Calculated properties

Crystal & Symmetry & Case & Functional & Remark & Result & lab value \\
\hline
Pt$_2$Se$_3$ & R$\bar{3}$m, rhombohedral & - & r2SCAN+rVV10 & - & density 10.67 g cm⁻³; mean nearest-neighbour distance 2.511 Å; cell length a 3.733 Å; c lattice constant 24.26 Å; mean Pt-site bond distance (CN = 6) 2.584 Å & - \\
Ag$_9$InSn$_2$ & P$\bar{6}$m2, hexagonal & - & GGA-PBEsol & - & E$_f$ 0.1 eV per atom & - \\
C$_{20}$H$_{10}$N$_4$O$_2$ & P$\bar{1}$, triclinic & at a pressure of 3 GPa & SG4 & - & computed smallest valence-to-conduction band gap at the same k-point 1.076 eV & - \\
MoW$_2$C & Cmcm, orthorhombic & - & PET-OMat-S (machine-learned potential) & without LO-TO splitting & highest optical phonon frequency at Γ 558 cm^-1 & - \\
K$_2$BiRuO$_6$ & Fm$\bar{3}$m, cubic & - & GGA-PBEsol & - & cell volume per atom 15 Å3/atom & - \\
manganese(II) hexafluorotitanate (MnTiF$_6$) & P$\bar{1}$, triclinic & -3% (010) biaxial strain, out-of-plane dimension fixed & HSE & doubtful & electron effective mass m* 5.36 m0 & - \\
Ta3NbW2Co2 & Pmm2 & - & r²SCAN & doubtful: a missing or small moment may come from starting with too little spin, or none & density 15.00 g cm⁻³; mean nearest-neighbour distance 2.691 Å; cell length a 3.167 Å; b-axis length 6.389 Å; c lattice constant 6.134 Å; mean Co-site bond distance (CN = 8) 2.696 Å & - \\
wolframite nickel(II) tungstate & - & magnetic ordering: 90° spiral & GGA-PBEsol & - & highest spin magnetic moment among all atomic sites 1.457 μ_B; total energy relative to the ferromagnetically initialised calculation -13.67 meV per Ni atom & NiWO4 (P2/c): ordered moment 2.25 μB (single crystal, for Ni, single-crystal neutron diffraction) \\
Ti2WPt3 & P3m1 & at 6 GPa & r²SCAN & doubtful & cell volume per atom 15 Å3/atom & - \\
Nb3AlN2 & P63/mmc & -2% biaxial strain in the (0001) plane & HISS & - & near-Fermi-level density of states (DOS, window half-width ≈ 0.4 eV) 0.482 states/eV per atom; E$_{strain}$ 6.105 meV per atom; ⟨σ$_∥$⟩ (tension positive) 0.784 GPa & - \\
In$_3$GaAsSb$_3$ & Pm, monoclinic & - & PET-MAD-S 1.6 (machine-learned potential) & - & cell volume per atom 32 Å3/atom & - \\
HgGaSe$_2$ & I4/mcm, tetragonal & at a pressure of 4 GPa & GAM & - & cell volume per atom 25 Å3/atom & - \\
tristrontium aluminate (Sr$_3$Al$_2$O$_6$) & I4/mmm, tetragonal & (100) biaxial strain, ε = -2.4% & r²SCAN & - & c lattice constant 19.73 Å; density 4.939 g cm⁻³; mean nearest-neighbour distance 2.014 Å; min. Al–1NN distance 1.779 Å; first-shell Al bond distance (max.) 1.946 Å; strain perpendicular to the (100) plane 2.444 % & - \\
CaMg$_2$Hf$_9$C$_3$ & P$\bar{3}$m1, trigonal & - & MACE-MPA-0 (machine-learned potential) & - & bulk modulus B 131 GPa & - \\
BaSi$_7$P$_{10}$ & P1, triclinic & - & PET-OMat-S (machine-learned potential) & - & E$_f$ -0.3 eV per atom & - \\
Mg$_6$Pd$_2$AlGa & Pmm2, orthorhombic & - & HSE12s & - & near-Fermi-level density of states (DOS, window half-width ≈ 0.2 eV) 0.314 states/eV per atom & - \\
Pd3Si4 & R-3m & - & MACE-MPA-0 (machine-learned potential) & - & lowest optical phonon frequency at Γ (imaginary shown as negative) 60.30 cm^-1 & - \\
Ti$_2$Ag & I4/mmm, tetragonal & uniaxially strained by -2.25% along [001] & r²SCAN & - & ⟨ε$_⊥$⟩ 0.969 % & - \\
Cr$_4$Co$_2$CAs & P$\bar{3}$m1, trigonal & with the lattice vectors of Cr$_4$Zn$_2$CAs & PET-OMat-S (machine-learned potential) & - & polycrystalline shear modulus in the Voigt-Reuss-Hill approximation 30.64 GPa; VRH Young's modulus 84.36 GPa; second-order elastic constant C$_{11}$ 160.8 GPa; second-order elastic constant C$_{12}$ 110.5 GPa; second-order elastic constant C$_{13}$ 60.81 GPa; second-order elastic constant C$_{33}$ 241.9 GPa & - \\
MnReB$_8$ & P2/m, monoclinic & with the lattice vectors of MnFeB$_8$ & GGA-PBEsol & - & bulk modulus B 406 GPa & - \\
ZrNi5As & P4/mmm & - & r²SCAN & - & density 8.338 g cm⁻³; mean nearest-neighbour distance 2.427 Å; cell length a 3.737 Å; c lattice constant 6.556 Å; mean Zr-site bond distance (CN = 12) 2.642 Å & - \\
HfZrVS$_6$ & P312, trigonal & - & r2SCAN+rVV10 & - & net spin moment 0.1 Bohr magnetons per atom & - \\
TaPtSi & F$\bar{4}$3m, cubic & - & HSE & - & near-Fermi-level density of states (DOS, window half-width ≈ 0.2 eV) 0.877 states/eV per atom; Fermi-surface average of v$_F$ 4.211 10⁵ m/s & - \\
Bi2O2S & Pnnm & +1% biaxial strain in the (100) plane & r2SCANh & - & computed band gap 1.8 eV & - \\